Calculated properties

crystal & symmetry & system & experimental value & theory & remark & result \\
\hline
calcium zirconium tantalum oxide Ca2ZrTaO6 & P4/mmm & - & - & DFT (r2SCAN) & - & density of states within about 0.2 eV of the Fermi level 0.222 states/eV per atom \\
ordered WS1.25Se0.75 & Pm & Pm atomic arrangement with 25% mixed pairs & - & r2SCAN0 & - & computed band gap 2.11 eV \\
MnP-type platinum monogermanide & - & - & - & DFT-PBE & - & density of states within about 0.2 eV of the Fermi level 0.247 states/eV per atom \\
Cu2SSnTe3Zn & P1 & under uniaxial strain of -3.6% in the [001] direction, other dimensions fixed & - & DFT-PBEsol & - & mean distance to the nearest neighbour 2.383 Å; shortest distance from Cu to its first shell of neighbours 2.227 Å; longest distance from Cu to its first shell of neighbours 2.558 Å \\
caesium manganese chloride (CsMnCl3) & R-3m & under uniaxial strain of +3% in the [1-100] direction, other dimensions fixed & - & DFT-PBEsol & not the ground state; doubtful & hole mass (harmonic mean over directions) 1.390 m_e \\
SrBaRhO4 & I4mm & +2.4% biaxial strain in the (001) plane & - & DFT-PBEsol & doubtful & density of states within about 0.2 eV of the Fermi level 0.692 states/eV per atom; spin polarisation near the Fermi level -30.96 %; largest spin moment on one atom 0.441 μB \\
titanium molybdenum nitride TiMoN2 & P3m1 & - & - & RPBE+SOC & - & density of states within about 0.2 eV of the Fermi level 0.440 states/eV per atom; mean Fermi velocity 2.363 10⁵ m/s \\
CuAu-I-type MnNi & - & - & volume = 11.89 Å³/atom (diffraction) & DFT-PBEsol & - & volume 12.0 Å³ per atom \\
ordered Sn0.25Si0.75 & P-4m2 & - & - & DFT-PBE & - & bulk modulus 70 GPa \\
SiO2 & P6222 & -0.5% uniaxial strain along [0001] & unstrained SiO2 (P42/mnm): optical gap = 8.75 eV (single crystal, 290 K, optical absorption threshold) & hybrid DFT (HSE06) & - & computed smallest direct gap 7.740 eV \\
lutetium indium gallium oxide LuIn2GaO6 & P-6m2 & - & - & DFT (r2SCAN) & - & shear modulus (Hill average) 59.67 GPa; Young's modulus (Hill average) 160.4 GPa; elastic constant C11 256.8 GPa; elastic constant C12 170.3 GPa; elastic constant C13 110.2 GPa \\
calcium aluminum zirconium oxide CaAl2ZrO6 & R32 & - & - & GLLB-SC & - & hole mass (harmonic mean over directions) 1.226 m_e \\
Al2BN4Sc & P3m1 & - & - & hybrid DFT (HSE06) & - & computed smallest direct gap 3.492 eV \\
Ge3Ni2Pd2Si & Pm & +1.5% strain applied along the [100] axis & - & DFT (r2SCAN) & - & longest distance from Si to its first shell of neighbours 2.731 Å; mean transverse strain -0.504 % \\
tetrataenite (FeNi) & - & under biaxial strain of +2.4% in the (001) plane & unstrained FeNi (alloy, Fm-3m): saturation moment per atom = 1.64 μB (magnetic induction) & DFT-PBEsol & - & net moment 1.64 μB per atom \\
Hf4TiC2N3 & R3m & - & - & rSCAN & - & density of states within about 0.2 eV of the Fermi level 0.245 states/eV per atom \\
titanium molybdenum carbide TiMoC & R3m & - & - & DFT (LDA) & - & volume 12.2 Å³ per atom \\
otavite (cadmium(II) carbonate) & R-3c & - & - & PW91 & - & hole mass (harmonic mean over directions) 1.796 m_e \\
ordered Zr0.2Hf0.8N & I4/mmm & - & - & PET-OMat-S (machine-learned potential) & - & shear modulus (Hill average) 133.9 GPa; Young's modulus (Hill average) 341.2 GPa; elastic constant C11 420.6 GPa; elastic constant C12 213.3 GPa; elastic constant C13 121.6 GPa; elastic constant C33 512.7 GPa \\
titanium zirconium selenide TiZr2Se6 & Immm & - & - & WC & - & density of states within about 0.2 eV of the Fermi level 0.593 states/eV per atom; spin polarisation near the Fermi level 64.79 %; largest spin moment on one atom 0.578 μB \\
hafnium tantalum carbide HfTa2C3 & P-3m1 & under uniaxial strain of -1.5% in the [1-100] direction, other dimensions fixed & - & SevenNet-0 (machine-learned potential) & - & energy relative to the unstrained cell 3.838 meV/atom; uniaxial stress, positive in tension -7.090 GPa \\
scandium indium aluminum nitride Sc2In3Al3N8 & Cmm2 & - & - & hybrid DFT (HSE06) & - & computed smallest direct gap 2.628 eV \\
CaSrTi2O6 & Amm2 & -1% biaxial strain in the (001) plane & - & DFT-PBEsol & - & mean electron mass 0.62 electron masses \\
perovskite CrInO3 & - & - & ordered moment = 2.5 μB (for Cr, 1.5 K, neutron powder diffraction) & DFT-PBE & not the ground state & largest spin moment on one atom 2.785 μB \\